ZrScP4 (P6/mmm); r²SCAN; heat of formation -0.45 eV per atom
La2RhAl4Ge2 (I4/mmm); PBEsol; heat of formation -0.78 eV per atom
Al8Sn (I4/mmm); PBEsol; heat of formation 0.06 eV per atom
InSb2Al2P5 (C2221); PBEsol; heat of formation 0.03 eV per atom
Zn2GeSiN4 (I-4); PET-OMAD-S (machine-learned potential); heat of formation -0.63 eV per atom
Cr5NiSe8 (P2/m); PET-OMat-S (machine-learned potential); heat of formation -0.47 eV per atom
CdHg4S3Te2 (Imm2); WC; heat of formation -0.31 eV per atom
LaPdAl (P-6m2); HSE06 (remark: doubtful: it includes the strain energy of another functional's geometry); heat of formation -0.85 eV per atom
RbCuC2 (P4/mmm); RPA@r2SCAN; heat of formation 0.20 eV per atom
TiGeO4 (I-4m2); SCAN (remark: doubtful: it includes the strain energy of another functional's geometry); heat of formation -2.59 eV per atom
K2Cu (P6/mmm); AM05; heat of formation 0.66 eV per atom
RbAuCl4 (rubidium tetrachloroaurate) (C2/c); SCAN+rVV10 (remark: doubtful: it includes the strain energy of another functional's geometry); heat of formation -1.19 eV per atom [measured: formation enthalpy -614 kJ/mol (isoperibol solution calorimetry)]
75R-silicon carbide (R3m); r²SCAN; heat of formation -0.36 eV per atom [measured: SiC (β, cubic, F-43m): formation enthalpy -65.3 kJ/mol (298 K)]
CuGe2P3 (Imm2); PET-OMAD-S (machine-learned potential); heat of formation -0.11 eV per atom
Mn3Pt (Pm-3m); SevenNet-l3i5 (machine-learned potential) (remark: not the ground state); heat of formation -0.03 eV per atom
Co2Al2Ge (P-3m1); r2SCAN-L; heat of formation -0.36 eV per atom
TiNbAlC (P-6m2); PBEsol; heat of formation -0.68 eV per atom
TiNi2In (P4/mmm); RPA@r2SCAN; heat of formation -0.36 eV per atom [measured: TiNi2In (Fm-3m): formation enthalpy -114 kJ/mol (by high-temperature direct reaction calorimetry)]
Ti5Si (Cmmm); r²SCAN; heat of formation -0.28 eV per atom
TaIr2 (Fd-3m); r²SCAN; heat of formation -0.24 eV per atom
NbS (P63/mmc), started as wurtzite; PBEsol; heat of formation -0.57 eV per atom
Ba3Fe2PbO9 (P-3m1); r²SCAN (remark: not the ground state); heat of formation -2.09 eV per atom
B4N3As (Amm2); r²SCAN; heat of formation -0.33 eV per atom
PtRh3Al (Imm2); r²SCAN; heat of formation -0.41 eV per atom
A15 Zr3Au (Pm-3n); LAK; heat of formation -0.29 eV per atom
LuF3 (lutetium fluoride) (P63/mmc); SevenNet-0 (machine-learned potential); heat of formation -4.01 eV per atom [measured: LuF3 (orthorhombic, Pnma): formation enthalpy -1701 kJ/mol]
MgAl2SiO6 (R3); SCAN+rVV10 (remark: doubtful: it includes the strain energy of another functional's geometry); heat of formation -3.26 eV per atom
In2Ga3AsSb4 (R3m); PBEsol; heat of formation -0.11 eV per atom
KScBi2O6 (R3), R3 atomic arrangement with 50% mixed pairs; PBEsol; heat of formation -1.77 eV per atom
MoCu (Pnma); optB88-vdW (remark: doubtful: it includes the strain energy of another functional's geometry); heat of formation 0.25 eV per atom
MnNi3S4 (P-43m); SOGGA; heat of formation -0.57 eV per atom
Mn3Fe2Co2 (R3m); SevenNet-0 (machine-learned potential); heat of formation -0.01 eV per atom